1. LiSrAlF6 in P-31c: rev-vdW-DF2 E_form -3.71 eV per atom
2. pyrite-type RuS₂: vdW-DF2 computed direct band gap 0.87 eV [experiment: smallest direct gap = 1.85 eV]
3. RuGa2 in Fddd: r²SCAN-L a 4.759 Å, b lattice parameter 8.260 Å, lattice parameter c 8.723 Å [experiment: a = 8.19, c = 8.712 Å (orthorhombic TiSi2 type, ceramic, powder XRD, on the paper's own axes)]
4. tetragonal Na3SbS4 in P-421c: r²SCAN+D3 E_form -0.97 eV per atom
5. C15 YIr₂: HSEsol a 7.461 Å [experiment: a = 7.524 Å (diffraction)]
6. lacunar spinel GaNb₄S₈: PBE0 computed band gap 0.00 eV [experiment: band gap = 0.13 eV (cubic lacunar spinel, single crystal, 300 K, infrared reflectivity)]
7. EuTiO₃ in Pm3̄m: GGA-PBEsol (remark: in its own antiferromagnetic order) net magnetization 0.00 μB/atom [experiment: EuTiO3 (perovskite, slightly tetragonal at low temperature, I4/mcm): saturation moment per atom = 1.346 μB (powder, SQUID magnetometry)]
8. MnBr2 in P-3m1: LDA computed band gap 1.37 eV [experiment: MnBr2 (P-3m1): band gap = 5.1 eV (film, 2 layers, 1.7 K, scanning tunnelling spectroscopy)]
9. chalcopyrite CuInTe₂: rVV10 computed band gap 0.00 eV [experiment: band gap = 0.96 eV]
10. Cu2ZnSnSe4 in I-42m: HSE06+D3 cell volume per atom 22.4 Å³/atom [experiment: volume = 22.93 Å³/atom (diffraction)]
11. rock-salt RbF in Fm3̄m: r²SCAN+D3 cell volume per atom 22.0 Å³/atom [experiment: volume = 22.43 Å³/atom (diffraction)]
12. rhombohedral Bi: r²SCAN, Reuss's bound, as under hydrostatic pressure B0 24 GPa [experiment: bulk modulus = 30.8 GPa (295 K, measured on polycrystal)]